First-principles data

Formula & Space group & Functional & Remark & Result & experiment \\
\hline
PtNi3Ge2Si2 & Pm & PET-OMat-S (machine-learned potential) & - & GH 55.21 GPa; Young's modulus (Voigt–Reuss–Hill average) 147.0 GPa & - \\
SnMg2GeN4 & Pc, no. 7 & PET-MAD-S 1.6+D3(BJ) (machine-learned potential) & - & GH 77.08 GPa; Young's modulus (Voigt–Reuss–Hill average) 195.8 GPa; Voigt-Reuss-Hill Poisson ratio ν_VRH 0.270; polycrystalline longitudinal sound velocity 7.120 km/s; polycrystalline transverse sound velocity 3.996 km/s; elastic Debye temperature θD 567.1 K & - \\
NiK2O2 & I4/mmm, no. 139 & PBEsol & - & GH 16.01 GPa; Young's modulus (Voigt–Reuss–Hill average) 41.17 GPa; stiffness matrix element C11 44.64 GPa; stiffness matrix element C12 21.38 GPa; stiffness matrix element C13 20.15 GPa; stiffness matrix element C33 85.90 GPa & - \\
Sn & I4/mmm & PBEsol & doubtful & GH 17.59 GPa; Young's modulus (Voigt–Reuss–Hill average) 45.75 GPa; stiffness matrix element C11 56.66 GPa; stiffness matrix element C12 28.28 GPa; stiffness matrix element C13 25.76 GPa; stiffness matrix element C33 72.87 GPa & Sn (body-centred tetragonal, I41/amd): shear modulus = 19 GPa; Sn (tetragonal, I41/amd): Young's modulus = 54.3 GPa (polycrystal) \\
Sn6In2CoAu & C2, no. 5 & PET-OMat-S (machine-learned potential) & - & GH 20.69 GPa; Young's modulus (Voigt–Reuss–Hill average) 54.73 GPa; Voigt-Reuss-Hill Poisson ratio ν_VRH 0.323; polycrystalline longitudinal sound velocity 3.110 km/s; polycrystalline transverse sound velocity 1.592 km/s; elastic Debye temperature θD 183.2 K & - \\
rock-salt PbSe & Fm-3m & LDA & - & GH 31.90 GPa; Young's modulus (Voigt–Reuss–Hill average) 80.83 GPa; stiffness matrix element C11 153.0 GPa; stiffness matrix element C12 10.23 GPa; stiffness matrix element C44 17.33 GPa; Voigt-Reuss-Hill Poisson ratio ν_VRH 0.267 & shear modulus = 26.2 GPa (isotropic average of measured elastic constants), Young's modulus = 64.3 GPa (polycrystal, PECS sintered, resonant ultrasound spectroscopy), C11 = 123.7 GPa (rock salt, 298 K), C12 = 19.3 GPa (rock salt, 298 K), C44 = 15.9 GPa (rock salt, 298 K), Poisson's ratio = 0.29 (300 K, ultrasonic pulse-echo) \\
NbAlCSi & R3m, no. 160 & SevenNet-l3i5 (machine-learned potential) & doubtful: it relaxed to a cell whose proportions differ from the given one's by over 8% & GH 52.93 GPa; Young's modulus (Voigt–Reuss–Hill average) 144.3 GPa; stiffness matrix element C11 243.6 GPa; stiffness matrix element C12 124.4 GPa; stiffness matrix element C13 134.5 GPa; stiffness matrix element C33 321.5 GPa & - \\
Ag2Cs2Br5I & Fmm2, no. 42 & PET-OMat-S (machine-learned potential) & - & GH 4.01 GPa; Young's modulus (Voigt–Reuss–Hill average) 10.71 GPa; Voigt-Reuss-Hill Poisson ratio ν_VRH 0.337; polycrystalline longitudinal sound velocity 1.886 km/s; polycrystalline transverse sound velocity 0.936 km/s; elastic Debye temperature θD 94.20 K & - \\
SiGe & P-6m2 & r2SCAN & - & GH 60.22 GPa; Young's modulus (Voigt–Reuss–Hill average) 146.0 GPa; stiffness matrix element C11 173.7 GPa; stiffness matrix element C12 49.71 GPa; stiffness matrix element C13 28.34 GPa & - \\
SnPbSc2O6 & R3, no. 146 & MACE-MPA-0 (machine-learned potential) & - & GH 54.87 GPa; Young's modulus (Voigt–Reuss–Hill average) 145.4 GPa; stiffness matrix element C11 237.1 GPa; stiffness matrix element C12 121.0 GPa; stiffness matrix element C13 89.78 GPa; stiffness matrix element C33 185.6 GPa & - \\
ScLiF4 & R-3m, no. 166 & PBE & - & GH 33.48 GPa; Young's modulus (Voigt–Reuss–Hill average) 86.61 GPa; stiffness matrix element C11 146.2 GPa; stiffness matrix element C12 59.64 GPa; stiffness matrix element C13 42.56 GPa & - \\
AgWK2Cl6 & Fm-3m, no. 225 & PET-MAD-S 1.6 (machine-learned potential) & - & GH 9.92 GPa; Young's modulus (Voigt–Reuss–Hill average) 26.97 GPa; stiffness matrix element C11 56.54 GPa; stiffness matrix element C12 19.68 GPa; stiffness matrix element C44 6.38 GPa & - \\
InSc2YN4 & Pmm2, no. 25 & PET-OMAD-S (machine-learned potential) & - & GH 117.1 GPa; Young's modulus (Voigt–Reuss–Hill average) 288.8 GPa; Voigt-Reuss-Hill Poisson ratio ν_VRH 0.233; polycrystalline longitudinal sound velocity 7.554 km/s; polycrystalline transverse sound velocity 4.456 km/s; elastic Debye temperature θD 636.7 K & - \\
Ti6CN5 & P2/m, no. 10 & GFN1-xTB (tight binding) & - & GH 108.6 GPa; Young's modulus (Voigt–Reuss–Hill average) 283.1 GPa & - \\
Rh2Sr3O7 & I4/mmm, no. 139 & MACE-MPA-0 (machine-learned potential) & - & GH 51.69 GPa; Young's modulus (Voigt–Reuss–Hill average) 136.1 GPa; stiffness matrix element C11 196.3 GPa; stiffness matrix element C12 80.92 GPa; stiffness matrix element C13 85.64 GPa; stiffness matrix element C33 219.1 GPa & - \\
AlGaAsSb & R3m, no. 160 & PET-OMat-S (machine-learned potential) & - & GH 32.89 GPa; Young's modulus (Voigt–Reuss–Hill average) 82.32 GPa; stiffness matrix element C11 106.5 GPa; stiffness matrix element C12 33.40 GPa; stiffness matrix element C13 26.67 GPa; stiffness matrix element C33 110.6 GPa & - \\
Ni4Co3Mn3 & P4mm, no. 99 & MEAM (force field) & - & GH 70.73 GPa; Young's modulus (Voigt–Reuss–Hill average) 187.3 GPa; stiffness matrix element C11 293.1 GPa; stiffness matrix element C12 97.16 GPa; stiffness matrix element C13 144.4 GPa; stiffness matrix element C33 243.1 GPa & - \\
AlCuCoTi & P4mm, no. 99 & MACE-MPA-0 (machine-learned potential) & doubtful: it relaxed to a cell whose proportions differ from the given one's by over 8% & GH 52.24 GPa; Young's modulus (Voigt–Reuss–Hill average) 139.8 GPa; stiffness matrix element C11 169.3 GPa; stiffness matrix element C12 127.5 GPa; stiffness matrix element C13 126.4 GPa; stiffness matrix element C33 204.7 GPa & - \\
Bi2O2Se & I4/mmm, no. 139 & PBE & - & GH 25.24 GPa; Young's modulus (Voigt–Reuss–Hill average) 68.25 GPa; stiffness matrix element C11 148.4 GPa; stiffness matrix element C12 67.57 GPa; stiffness matrix element C13 39.75 GPa & Young's modulus = 59.9 GPa \\
Ti2Ni2AlSb & R3m & PET-OMat-S (machine-learned potential) & - & GH 72.66 GPa; Young's modulus (Voigt–Reuss–Hill average) 180.7 GPa; stiffness matrix element C11 210.7 GPa; stiffness matrix element C12 68.05 GPa; stiffness matrix element C13 71.14 GPa; stiffness matrix element C33 215.3 GPa & - \\
NbScPb2O6 & Amm2, no. 38 & MACE-MPA-0 (machine-learned potential) & - & GH 44.26 GPa; Young's modulus (Voigt–Reuss–Hill average) 114.6 GPa & - \\
In2ScYN4 & Pmmm, no. 47 & PET-MAD-S 1.6 (machine-learned potential) & - & GH 114.6 GPa; Young's modulus (Voigt–Reuss–Hill average) 285.0 GPa; Voigt-Reuss-Hill Poisson ratio ν_VRH 0.244; polycrystalline longitudinal sound velocity 7.061 km/s; polycrystalline transverse sound velocity 4.110 km/s; elastic Debye temperature θD 579.7 K & - \\
Al2InSc4N7 & R3m, no. 160 & PET-OMat-S (machine-learned potential) & - & GH 120.4 GPa; Young's modulus (Voigt–Reuss–Hill average) 300.3 GPa; stiffness matrix element C11 384.2 GPa; stiffness matrix element C12 124.1 GPa; stiffness matrix element C13 86.39 GPa; stiffness matrix element C33 419.7 GPa & - \\
ordered AlSe0.75S0.25 & P3m1, no. 156 & PET-MAD-S 1.6+D3(BJ) (machine-learned potential) & - & GH 18.67 GPa; Young's modulus (Voigt–Reuss–Hill average) 47.06 GPa; stiffness matrix element C11 104.2 GPa; stiffness matrix element C12 29.21 GPa; stiffness matrix element C13 10.37 GPa; stiffness matrix element C33 34.45 GPa & - \\